Calculated properties

WTi₃Te₈ [P6̄m2], As atom occupying a Te lattice site (AsTe) (site 3 of 4), 1-in-32 replacement
functional: LDA
remark: doubtful: the moment doesn't fit the electron count, so bands are partly filled on this k-mesh
net μ_spin per cell: 0.683 μ_B
max. atomic spin moment m_s: 0.196 μ_B

W₃MoSi₈ [Cmmm], (010) slab, film 3.9 angstroms in thickness
functional: vdW-DF-cx
remark: doubtful: it includes the strain energy of another functional's geometry
specific surface energy: 2.8 J m-2

SrCaSn [Pnma]
functional: vdW-DF-C09
formation enthalpy: -0.8 eV per atom

Sb₆STe₈ [C2/m], free-standing 2D crystal, thickness 1 layer
functional: PBE+D3(BJ)
IP: 4.9 eV

TaNbN₂ [P6̄m2], (112̄0) slab, film 5.9 angstroms in thickness
functional: MACE-MPA-0 (machine-learned potential)
specific surface energy: 2.0 J m-2

Ga₄Al₂As₅Sb [Pm], Te atom occupying a Sb lattice site (TeSb), 1-in-4 replacement
functional: r2SCAN
remark: doubtful
energy of substitution: 0.0 eV

SiO2 [P1], Ag substituting for Si (site 2 of 4), 1 in 8
functional: MACE-MPA-0 (machine-learned potential)
energy of substitution: 10.6 eV

Ga₂TeSe [R3m], free-standing 2D crystal, thickness 1 layer
functional: HSE06@PBE
remark: doubtful
IP: 5.8 eV

WMoO₄ [P6̄m2], Sc atom occupying a W lattice site (ScW), 1-in-4 replacement
functional: PBE
remark: doubtful: the moment doesn't fit the electron count, so bands are partly filled on this k-mesh
net μ_spin per cell: 0.524 μ_B
max. atomic spin moment m_s: 0.118 μ_B

PtRu₂GaAl₂ [Cmmm], (100) slab, film 6.4 angstroms in thickness
functional: LDA
E_vac − E_F: 4.9 eV

Si₃GeO₈ [C2]
functional: PBEsol
frequency of the highest optical mode at Γ in the computed cell: 1163 cm^-1
E_mix (ref. SiO₂ and GeO₂, both P41212): 6.803 meV/atom

HfZrC₂ [R3̄m], (101̄0) slab, film 3.8 angstroms in thickness
functional: PBEsol
specific surface energy: 3.0 J m-2

Ge₃SSeTe [Cm], (010) slab, film 8.0 angstroms in thickness
functional: PBE
CBM depth below vacuum: 4.2 eV

GaS (gallium(II) sulfide) [R3̄m]
functional: r2SCAN+D3(BJ)
V/N: 22 Å³/atom
measured: GaS (P63/mmc): volume = 21.57 Å³/atom (diffraction)

B1 lead telluride, (110) slab, film 4.6 angstroms in thickness
functional: WC
theoretical energy gap: 1.1 eV
measured: bulk PbTe (Fm-3m): band gap = 0.32 eV (298 K)

CdPtF6 [R-3], Bi substituting for Pt, 1 in 4
functional: PBE
net μ_spin per cell: 1 μ_B
max. atomic spin moment m_s: 0.178 μ_B

ZrS₂ (zirconium disulfide) [P2₁/c]
functional: PBEsol
V/N: 20 Å³/atom

Ga₃P₂Sb [P3m1]
functional: PBE
length of lattice vector a: 4.047 angstrom
cell length c: 20.08 angstrom

TaMoN₂ [P3̄m1]
functional: SevenNet-l3i5 (machine-learned potential)
formation enthalpy: -0.5 eV per atom

CdZn2O3 [P31m]
functional: HSE06@PBE
theoretical energy gap: 1.8 eV

W (tungsten), thin (110)-oriented layer, t ≈ 9 Å, outermost W atoms replaced with Mo
functional: PBEsol
E_vac − E_F: 4.7 eV

WMoO₆ [Pmc2₁], free-standing 2D crystal, thickness 1 layer
functional: LAK
remark: doubtful
CBM depth below vacuum: 7.7 eV

rutile vanadium dioxide, neutral vanadium vacancy (Vac_V), periodic cell with 24 atoms
functional: PBE
mean outward relaxation of the nearest neighbours around the defect: 0.123 angstrom
max. displacement of host atoms: 0.315 angstrom

Li₃Cd [Fm3̄m], (110) slab, film 7.0 angstroms in thickness
functional: PBEsol
mean NN distance: 2.762 angstrom
slab thickness between the outermost nuclei: 4.698 angstrom
minimum nearest-neighbour distance: 2.704 angstrom